DFT results

Crystal & Symmetry & Case & Method & Remark & Result & lab value \\
\hline
Ca6HfO8 & Fm-3m & - & r2SCAN & without LO-TO splitting & highest Γ-point phonon frequency 618 cm⁻¹ & - \\
OsO4 & #121 & at 8 GPa & rVV10 & without LO-TO splitting & highest Γ-point phonon frequency 982 cm⁻¹ & - \\
Hf2TiSiC4 & #156 & - & vdW-DF-cx & - & average volume per atom 13.8 Å³ per atom & - \\
HfZrN & #156 & - & TM & - & mean density of states in a window of roughly ±0.2 eV centred on EF 0.903 states/eV per atom; mean carrier speed at the Fermi energy 2.709 10⁵ m/s; Drude ħω_p (rms average over x, y and z) 3.974 eV; Drude plasma frequency for light polarized in the basal plane 3.833 eV; unscreened plasma frequency along c 4.242 eV; directionally averaged resistivity–mean free path product 10.41 10⁻¹⁶ Ω m² & - \\
Heusler VNi2Sn & - & - & LDA & - & average volume per atom 12.9 Å³ per atom & volume = 13.74 Å³/atom (diffraction) \\
ordered In0.8Al0.2N & #160 & - & GFN1-xTB (tight binding) & - & wavenumber of the lowest-lying optical phonon at the Brillouin zone centre (negative if imaginary) 43.08 cm⁻¹ & - \\
TaNbAs2 & Pc & - & B3LYP & - & average volume per atom 17.9 Å³ per atom & - \\
Pd5AgTe & #123 & - & PET-OMat-S (machine-learned potential) & - & formation energy per atom -0.18 eV/atom & - \\
Y2Ag3AuIn2 & #115 & - & PBEsol & - & mean density of states in a window of roughly ±0.4 eV centred on EF 0.367 states/eV per atom; maximum zone-centre phonon frequency ω_max of the modelled cell 176.2 cm⁻¹; enthalpy of mixing ΔH_mix from the Fm-3m end members YAg2In and YAu2In -6.109 meV/atom & - \\
ordered Mg0.5Zn0.5S & #33 & +0.5% biaxial strain in the (001) plane & HISS & - & calculated lowest direct bandgap 4.526 eV & - \\
Ir2CoCuAl4 & #21 & - & LDA & - & average volume per atom 12.8 Å³ per atom & - \\
CdTa2O6 & #12 & - & PBEsol & without LO-TO splitting & highest Γ-point phonon frequency 833 cm⁻¹ & - \\